SrAgCu2 (space group R-3m)
functional: r2SCAN
resistivity times mean free path, ρλ (in the basal plane): 11.75 10⁻¹⁶ Ω m²
resistivity times mean free path, ρλ (along c): 26.46 10⁻¹⁶ Ω m²

Cd5Se2Te3 (space group R3m)
functional: LDA
formation energy: -0.30 eV per atom

Ca2Rh2Ag (space group Immm)
functional: PBEsol
volume: 20.5 Å³ per atom

Ge3S5Se (space group Cm)
functional: LDA
remark: doubtful: the gap is so narrow that the bands may be crossed or inverted
computed band gap: 0.14 eV

Na3TaSe2Po2 (space group Fmm2)
functional: PBEsol
computed smallest direct gap: 0.721 eV

TaNbCSe2 (space group P3m1)
functional: r2SCAN+D3(BJ)
lowest optical phonon at the zone centre (negative if imaginary): 107.2 cm⁻¹

CdGa4Bi4Te (space group R3m)
functional: HISS
volume: 32.0 Å³ per atom

NiAlAs (space group F-43m)
functional: PBEsol
elastic constant C44: 56.93 GPa
Poisson's ratio (Hill average): 0.342
longitudinal speed of sound in a polycrystal: 5.588 km/s
transverse speed of sound in a polycrystal: 2.741 km/s
elastic Debye temperature: 373.6 K

chalcopyrite zinc silicon nitride
functional: PBEsol on HSE06 bands+SOC
electron mobility at 300 K (mean over directions): 392.4 cm²/(V s)
electron mobility at 300 K (in the basal plane): 439.4 cm²/(V s)
electron mobility at 300 K (along c): 298.5 cm²/(V s)
hole mobility at 300 K (mean over directions): 45.06 cm²/(V s)
hole mobility at 300 K (in the basal plane): 46.13 cm²/(V s)
hole mobility at 300 K (along c): 42.91 cm²/(V s)

Rb2PbF2Cl2 (space group I4/mmm)
functional: PBEsol
bulk modulus: 25 GPa

TaMo2 (space group Cmcm)
functional: MS-PBEl
remark: doubtful: it includes the strain energy of another functional's geometry
formation energy: -0.12 eV per atom

GeGaAsS (space group P3m1)
functional: PET-OMAD-S+D3(BJ) (machine-learned potential)
volume: 21.1 Å³ per atom

In3GaSe3S (space group R3m), at 3 GPa
functional: r2SCAN+D3(BJ)
remark: without LO-TO splitting
highest zone-center phonon frequency: 293 cm⁻¹

HfSi (space group Cmcm)
functional: LDA
density of states within about 0.2 eV of the Fermi level: 0.246 states/eV per atom
mean Fermi velocity: 5.537 10⁵ m/s

KRb2TeF (space group P4/mmm)
functional: PBEsol
elastic Debye temperature: 196.5 K

YWN3 (space group Pm), -1.2% isotropic strain within the (001) plane
functional: r2SCAN
computed band gap: 1.12 eV

CsCaScF6 (space group P-6)
functional: PET-MAD-S 1.6 (machine-learned potential)
shear modulus (Hill average): 30.74 GPa
Young's modulus (Hill average): 81.70 GPa
elastic constant C11: 95.35 GPa
elastic constant C12: 57.04 GPa
elastic constant C13: 66.11 GPa
elastic constant C33: 184.4 GPa

CaMg2Se3 (space group Immm)
functional: PBEsol
mean electron effective mass: 0.17 electron masses

Mg3CdSe4 (space group P-4m2)
functional: PET-OMAD-S (machine-learned potential)
volume: 26.7 Å³ per atom

WSnO4 (space group Pnna), +2.25% biaxial strain in the (100) plane, other dimensions held
functional: HSE06
remark: doubtful: two programs disagree under PBEsol
computed band gap: 2.65 eV
experiment: unstrained WSnO4 (α (orthorhombic), Pnna): band gap = 1.7 eV (indirect, approximate)

ScInSb2S6 (space group R3m)
functional: rVV10
hole mass (harmonic mean over directions): 0.689 m_e

TaAu (space group Cmme), at 5 GPa
functional: LDA
density of states within about 0.2 eV of the Fermi level: 0.674 states/eV per atom
mean Fermi velocity: 4.963 10⁵ m/s

SrSeS (space group Cmcm)
functional: GLLB-SC
hole mass (harmonic mean over directions): 0.766 m_e

Sr2AuBiO6 (space group C2/m), +1.6% isotropic strain within the (010) plane
functional: r2SCAN
remark: without LO-TO splitting
highest zone-center phonon frequency: 670 cm⁻¹

Mo2ZrN (space group Cmmm), on the lattice of Hf2ZrN
functional: rev-vdW-DF2
density of states within about 0.2 eV of the Fermi level: 1.017 states/eV per atom
mean Fermi velocity: 2.824 10⁵ m/s

Zr4CN3 (space group Pmmm)
functional: HISS
density of states within about 0.2 eV of the Fermi level: 0.249 states/eV per atom

Ag3TiRh4 (space group P4/mmm)
functional: r2SCAN
remark: without LO-TO splitting
highest zone-center phonon frequency: 221 cm⁻¹

ZnCdSe2 (space group Cm)
functional: r2SCAN
density: 5.428 g/cm³
mean distance to the nearest neighbour: 2.507 Å
lattice constant a: 15.39 Å
lattice constant b: 4.151 Å
lattice constant c: 7.249 Å
β of the conventional cell: 117.5 °

PbCdSn2S4 (space group C2/m)
functional: r2SCAN
remark: without LO-TO splitting
highest zone-center phonon frequency: 253 cm⁻¹

bismuth sulfoiodide (space group C2/m)
functional: MS-PBEl
remark: doubtful: it includes the strain energy of another functional's geometry
formation energy: -0.32 eV per atom
experiment: BiSI (Pnma): formation enthalpy = -121.2 kJ/mol (powder, 298 K, EMF with an ionic-liquid electrolyte)

RhAlBr6 (space group C2)
functional: r2SCAN+D3(BJ)
lowest optical phonon at the zone centre (negative if imaginary): 75.76 cm⁻¹

La2In3Sn (space group Cm)
functional: r2SCAN
density of states within about 0.2 eV of the Fermi level: 0.607 states/eV per atom
Drude plasma energy (mean over directions): 2.645 eV
resistivity times mean free path, ρλ (mean over directions): 28.68 10⁻¹⁶ Ω m²